At the EDIP (force field) level, Si in Ia-3 (-2% biaxial strain in the (001) plane) (remark: without LO-TO splitting) shows a maximum zone-center phonon frequency (no LO-TO splitting) of 559 cm^-1. Experimentally, unstrained Si (Fd-3m) has a highest zone-centre phonon of 520 cm⁻¹ (Raman scattering).

At the SevenNet-0 (machine-learned potential) level, hcp Cu in P63/mmc (+0.8% biaxial strain in the (0001) plane) (remark: without LO-TO splitting) shows a maximum zone-center phonon frequency (no LO-TO splitting) of 239 cm^-1.

At the PET-MAD-S 1.6 (machine-learned potential) level, Al4 Sr1 in I4/mmm (+1.6% isotropic strain within the (100) plane) (remark: without LO-TO splitting) shows a maximum zone-center phonon frequency (no LO-TO splitting) of 339 cm^-1.

According to PET-OMAD-S+D3(BJ) (machine-learned potential), 4H-SiC in P63mc (-1.2% biaxial strain in the (0001) plane) (remark: without LO-TO splitting) has a maximum zone-center phonon frequency (no LO-TO splitting) of 931 cm^-1. When unstrained SiC (3C (zinc blende), F-43m) is measured, the highest zone-centre phonon is 797.5 cm⁻¹ (292 K, FTIR reflectance).

At the r²SCAN level, sodium oxide in Pn-3m (cell parameters taken from Ag2O) (remark: without LO-TO splitting) shows a maximum zone-center phonon frequency (no LO-TO splitting) of 566 cm^-1.

According to LDA, a sheet of Bi2Se3 (remark: without LO-TO splitting) has a maximum zone-center phonon frequency (no LO-TO splitting) of 185 cm^-1.

According to PET-OMat-S (machine-learned potential), ordered Si0.5Ge0.5 in P6_3/mmc (-2.4% strain applied along the [11-20] axis) (remark: without LO-TO splitting) has a maximum zone-center phonon frequency (no LO-TO splitting) of 461 cm^-1. When Si0.5Ge0.5 (diamond-type random alloy, Fd-3m) is measured, the highest zone-centre phonon is 490 cm⁻¹ (film, 300 K, Raman scattering).

According to PET-OMat-S (machine-learned potential), Al9 Cd1 Mn1 Mo1 in P-6m2 (remark: without LO-TO splitting) has a maximum zone-center phonon frequency (no LO-TO splitting) of 380 cm^-1.

According to PBEsol, As1 Ga1 In3 N3 in P3m1 (shear strain of +1.5% between the [0001] and [11-20] directions) (remark: without LO-TO splitting) has a maximum zone-center phonon frequency (no LO-TO splitting) of 541 cm^-1.

According to PBE, BaSnP2O8 in C2/m (-4.5% uniaxial strain along [010], other dimensions held) (remark: without LO-TO splitting) has a maximum zone-center phonon frequency (no LO-TO splitting) of 1153 cm^-1.

At the PET-MAD-S 1.6 (machine-learned potential) level, Ge3 N8 Pb1 Si2 in C2 (remark: without LO-TO splitting) shows a maximum zone-center phonon frequency (no LO-TO splitting) of 950 cm^-1.

According to PBEsol, HgTe in P3221 (-2% biaxial strain in the (0001) plane) (remark: without LO-TO splitting) has a maximum zone-center phonon frequency (no LO-TO splitting) of 163 cm^-1. Measurements on HgTe (zinc blende, F-43m) find a highest zone-centre phonon of 116 cm⁻¹ (film, 1.5 K, resonant Raman scattering).

At the LDA level, BaAl4 in I4/mmm (remark: without LO-TO splitting) shows a maximum zone-center phonon frequency (no LO-TO splitting) of 345 cm^-1.

At the MACE-MPA-0 (machine-learned potential) level, ordered Rb0.5K0.5Au in Fm-3m (remark: without LO-TO splitting) shows a maximum zone-center phonon frequency (no LO-TO splitting) of 96 cm^-1.

At the PBE level, H2 Nb1 Sc1 in Pmmm (+2.4% isotropic strain within the (100) plane) (remark: without LO-TO splitting) shows a maximum zone-center phonon frequency (no LO-TO splitting) of 1357 cm^-1.

At the SevenNet-l3i5+D3(BJ) (machine-learned potential) level, O4 Sn3 Zn1 in I4mm (remark: without LO-TO splitting) shows a maximum zone-center phonon frequency (no LO-TO splitting) of 530 cm^-1.

According to PBE, Al2 Ga1 in P-3m1 (+1.5% strain applied along the [0001] axis) (remark: without LO-TO splitting) has a maximum zone-center phonon frequency (no LO-TO splitting) of 245 cm^-1.

According to PBEsol, Nb2CAl MAX phase in P63/mmc (remark: without LO-TO splitting) has a maximum zone-center phonon frequency (no LO-TO splitting) of 655 cm^-1.

At the r²SCAN level, CaF2-type nickel disilicide (at p = 4.5 GPa) (remark: without LO-TO splitting) shows a maximum zone-center phonon frequency (no LO-TO splitting) of 350 cm^-1.

According to MACE-MPA-0+D3(BJ) (machine-learned potential), Al1 Ga1 P2 Se8 in C2 (remark: without LO-TO splitting) has a maximum zone-center phonon frequency (no LO-TO splitting) of 396 cm^-1.

According to GFN1-xTB (tight binding), N5 Nb1 Ti4 in I4/m (remark: without LO-TO splitting) has a maximum zone-center phonon frequency (no LO-TO splitting) of 480 cm^-1.

At the LDA level, rubidium lead bromide in Pm-3m (at p = 2 GPa) (remark: without LO-TO splitting) shows a maximum zone-center phonon frequency (no LO-TO splitting) of 156 cm^-1.

According to PBE, TiNbRu2 in Fm-3m (at 15 GPa) (remark: without LO-TO splitting) has a maximum zone-center phonon frequency (no LO-TO splitting) of 234 cm^-1.

According to MACE-MPA-0 (machine-learned potential), silica in P6_222 (-1.5% isotropic strain within the (10-10) plane) (remark: without LO-TO splitting) has a maximum zone-center phonon frequency (no LO-TO splitting) of 1184 cm^-1. As measured, unstrained SiO2 (P42/mnm) has a highest zone-centre phonon of 966.2 cm⁻¹ (Raman).

According to PBEsol, rutile TiO2 in P42/mnm (+4.5% shear strain between [100] and [001]) (remark: without LO-TO splitting) has a maximum zone-center phonon frequency (no LO-TO splitting) of 794 cm^-1. As measured, unstrained TiO2 (rutile, P42/mnm) has a highest zone-centre phonon of 826 cm⁻¹ (Raman).

At the PET-OMat-S (machine-learned potential) level, Mo1 Si6 W2 in C222 (-1.2% isotropic strain within the (100) plane) (remark: without LO-TO splitting) shows a maximum zone-center phonon frequency (no LO-TO splitting) of 430 cm^-1.

At the PET-OMat-S (machine-learned potential) level, B2 Mn1 W1 in Amm2 (remark: without LO-TO splitting) shows a maximum zone-center phonon frequency (no LO-TO splitting) of 732 cm^-1.

At the SevenNet-0+D3(BJ) (machine-learned potential) level, Br1 Mg2 Sb1 in R3m (remark: doubtful: it relaxed to a cell whose proportions differ from the given one's by over 8%; without LO-TO splitting) shows a maximum zone-center phonon frequency (no LO-TO splitting) of 285 cm^-1.

At the MACE-MPA-0+D3(BJ) (machine-learned potential) level, Na2TaNbO6 in R-3 (remark: without LO-TO splitting) shows a maximum zone-center phonon frequency (no LO-TO splitting) of 927 cm^-1.

At the SevenNet-l3i5 (machine-learned potential) level, HfNb3O8 in I-42m (remark: without LO-TO splitting) shows a maximum zone-center phonon frequency (no LO-TO splitting) of 625 cm^-1.

At the SevenNet-l3i5 (machine-learned potential) level, B2 MgAg (remark: without LO-TO splitting) shows a maximum zone-center phonon frequency (no LO-TO splitting) of 181 cm^-1.

According to PBEsol, Ag2 Br4 Pd1 in P4/mmm (remark: without LO-TO splitting) has a maximum zone-center phonon frequency (no LO-TO splitting) of 272 cm^-1.